formula; symmetry; system; experimental value; functional; remark; result
trigonal Hf2Nb; P-3m1, #164; at 1 GPa; -; PW91; -; density of states within about 0.2 eV of the Fermi energy 0.937 states/eV per atom
zincblende BP; F-43m, #216; -; BP (F-43m): smallest direct gap 4.25 eV (film, photo- and electroreflectance); GW (G₀W₀@PBE); -; calculated E_g^dir 4.321 eV
α-cristobalite SiO2; P41212; +2.4% biaxial strain in the (001) plane; -; DFT (PBE); -; strain component in the direction normal to (001) 0.744 %
wurtzite ZnSe; P63mc, #186; -; "ZnSe (F-43m): electronic permittivity 6.1 (300 K); ZnSe (cubic, F-43m): refractive index 2.6 (single crystal, at 633 nm)"; DFT (PBE); doubtful; "⟨ε_∞⟩ 7.179; isotropically averaged refractive index n(λ → ∞) 2.679"